crystal  space group  system  theory  calculated E_gap [eV]  experiment
In2NAs  R3m  (11-20) plane strained biaxially by +3%, remaining dimensions unchanged  PBE  0.00  -
PbSrHf2O6  P4/mmm  -  PBE0@PBE  5.33  -
MgZnO2  R3m  at 2 GPa  PBE  1.76  Mg0.5Zn0.5O (alloy): band gap = 4.5 eV (film)
GeSi2  Cm  +1.5% axial strain along [001] at fixed cross-section  GFN1-xTB (tight binding)  0.27  -
CaS  Fm-3m  in the unit cell of CaSe  HSE06@PBE  3.78  unstrained CaS (Fm-3m): band gap = 4.43 eV (roughly, an indirect gap between Γ and X, at an unstated temperature)
CuGa5Se8  P-42m  -  PBE  0.33  -
Al8AsP3Sb4  R3m  -  PBE  0.41  -
AsTe  Fm-3m  -0.5% biaxial strain in the (001) plane  revTPSS  0.00  -
In2GaAlSbAs3  Pmm2  -1% [010] uniaxial strain  PW91  0.00  -
NaCl-type KBr  -  -  HSE06@PBE  5.52  band gap = 7.4 eV
2H-WSe2  P63/mmc  ε_biax = -2% in the (0001) plane  LDA  0.92  unstrained WSe2 (2H, P63/mmc): band gap = 1.2 eV (bulk, indirect)
ZnSiBi2  I-42d  -  PBEsol  0.00  -
cubic BaTiO3  -  ε_biax = +1.5% in the (110) plane  GW (G0W0@LDA)  2.97  unstrained BaTiO3 (Pm-3m): band gap = 3.41 eV (thermal gap from high-temperature equilibrium conductivity (above 600 C), conductivity minimum vs PO2)
lithium niobate-type ZnGeO3  -  ε_biax = +1% in the (10-10) plane  HSE06@PBE  2.87  -
Cu2GeSe3  Cc  -  PBEsol  0.00  band gap = 0.81 eV (300 K, optical absorption edge)
Ba2TiSnO6  P4/mmm  ε_biax = -3% in the (110) plane  HSEsol  3.30  -
MgNi2O4  Fd-3m  -  PBEsol  0.00  -
Pb2SSe  P4/nmm  ε_biax = +0.75% in the (001) plane  HSE06  0.90  unstrained PbS0.5Se0.5 (alloy, Fm-3m): band gap = 0.33 eV (300 K)
Cs2Cu2TiSe4  P42/mcm  -  PBE  1.35  -
Al5P4As  I-4  -  HSE06@PBE  2.25  -
K2Ge2CS  P3m1  in the unit cell of K2Sn2CS  PBEsol  0.00  -
CsKI2  R-3m  under an applied pressure of 2 GPa  GW (G0W0@PBE)  6.30  -
Sc5In3N8  Pmm2  +2.4% [010] uniaxial strain  B3LYP  2.47  -
Si5C3  Pm  -1% [100] uniaxial strain  PBEsol  0.00  -
Cd2Co3Ni3C2  P-4m2  -  RPBE  0.00  -
ZrTiO4  Pc  strained +5.4% in shear between [001] and [010]  vdW-DF-cx  2.92  unstrained ZrTiO4 (alloy, Pbcn): band gap = 3.65 eV (diffuse reflectance at room temperature)
α-quartz SiO2  P3221  (0001) plane strained biaxially by +1%, remaining dimensions unchanged  HSE06@PBE  7.63  unstrained SiO2 (α-quartz, P3121): band gap = 8.9 eV
Ge2As2Te5  P-3m1  at 1 GPa  HSE06@PBE  0.41  -
LaRh2  Fd-3m  in the unit cell of YRh2  r2SCAN  0.00  unstrained LaRh2 (Fd-3m): band gap = 0 eV (a metal, no gap)
MoReS4  -  two-dimensional crystal, +2.4% in-plane biaxial strain  RPBE  0.00  -
NbW4MoC6  P-6m2  -  r2SCAN  0.00  -
W2Se3Te  -  two-dimensional crystal  PBEsol  1.42  -